Simulation summary

| Compound | Symmetry | System | expt. | Functional | Remark | Maximum zone-center phonon frequency (no LO-TO splitting) [cm⁻¹] |
|---|---|---|---|---|---|---|
| Li2O | Pn-3m | - | Li2O (antifluorite, Fm-3m): highest zone-centre phonon 520 cm⁻¹ (powder, Raman spectroscopy) | DFT (r2SCAN) | without LO-TO splitting | 751 |
| VTaO4 | Pnc2, No. 30 | - | - | PET-OMat-S (machine-learned potential) | without LO-TO splitting | 841 |
| ordered Sn0.25Si0.75 | Fmm2, No. 42 | +1.5% biaxial strain in the (010) plane, other dimensions held | - | SevenNet-l3i5 (machine-learned potential) | without LO-TO splitting | 406 |
| NiSi2 | Fm-3m | -1.5% uniaxial strain along [001] | - | GFN1-xTB (tight binding) | without LO-TO splitting | 212 |
| AlN | F-43m, No. 216 | - | AlN (F-43m): highest zone-centre phonon 646 cm⁻¹ (film, infrared spectroscopic ellipsometry) | SevenNet-l3i5+D3(BJ) (machine-learned potential) | without LO-TO splitting | 644 |
| HfSiTe | - | nanosheet, +1% biaxial strain in its plane | - | optB88-vdW | without LO-TO splitting | 322 |
| GaAlBN3 | P3m1 | at 5 GPa | - | DFT (PBEsol) | without LO-TO splitting | 1097 |
| Ni2In3 | P-3m1, No. 164 | -2% biaxial strain in the (0001) plane | - | PET-OMat-S (machine-learned potential) | without LO-TO splitting | 205 |
| Co3Al4 | C2/m, No. 12 | - | - | MEAM (force field) | doubtful: it relaxed to a cell whose proportions differ from the given one's by over 8%; without LO-TO splitting | 414 |
| alpha-MoSi2 | I4/mmm, No. 139 | +1.5% biaxial strain in the (110) plane | unstrained MoSi2 (I4/mmm): highest zone-centre phonon 440 cm⁻¹ (Raman scattering) | MACE-MPA-0 (machine-learned potential) | without LO-TO splitting | 375 |
| In3Al4NAs6 | R3m, No. 160 | - | - | PET-OMAD-S+D3(BJ) (machine-learned potential) | without LO-TO splitting | 526 |
| Sr2ZrHfO6 | Amm2 | - | - | MACE-MPA-0 (machine-learned potential) | without LO-TO splitting | 783 |
| ordered Sn0.5Ge0.5S | Cm, No. 8 | - | - | MACE-MPA-0 (machine-learned potential) | without LO-TO splitting | 245 |
| CaHfAg7Hg3 | Pm, No. 6 | - | - | MACE-MPA-0 (machine-learned potential) | without LO-TO splitting | 172 |
| zinc-blende GaSb | - | +1.6% biaxial strain in the (110) plane | unstrained GaSb (zinc blende, F-43m): highest zone-centre phonon 225.6 cm⁻¹ (Raman scattering) | MACE-MPA-0+D3(BJ) (machine-learned potential) | without LO-TO splitting | 205 |
| 2H-LiNbS2 | P63/mmc | -2.4% uniaxial strain along [11-20] | - | DFT (PBEsol) | without LO-TO splitting | 474 |
| NiAl | R-3m, No. 166 | - | - | DFT (PBE) | without LO-TO splitting | 341 |
| ScCu2GaO4 | P-3m1 | on the lattice of ScCu2InO4 | - | SevenNet-l3i5+D3(BJ) (machine-learned potential) | without LO-TO splitting | 674 |
| ilmenite NaSbO3 | - | +2.4% biaxial strain in the (0001) plane, other dimensions held | - | DFT (PBE) | without LO-TO splitting | 599 |
| ordered NiGe0.25Si0.75 | P21, No. 4 | - | - | GFN1-xTB (tight binding) | doubtful: it relaxed to a cell whose proportions differ from the given one's by over 8%; without LO-TO splitting | 287 |
| anatase TiO2 | I41/amd, No. 141 | -2% biaxial strain in the (110) plane | unstrained TiO2 (anatase, I41/amd): highest zone-centre phonon 639 cm⁻¹ (powder, Raman) | Buckingham (force field) | without LO-TO splitting | 846 |
| NbSiC2 | P3m1, No. 156 | - | - | PET-OMat-S (machine-learned potential) | without LO-TO splitting | 758 |
| SnGeSi4N8 | Pm, No. 6 | - | - | PET-OMat-S (machine-learned potential) | without LO-TO splitting | 1046 |
| HfTaTi2Si4 | Pmmm | - | - | PET-OMAD-S (machine-learned potential) | without LO-TO splitting | 391 |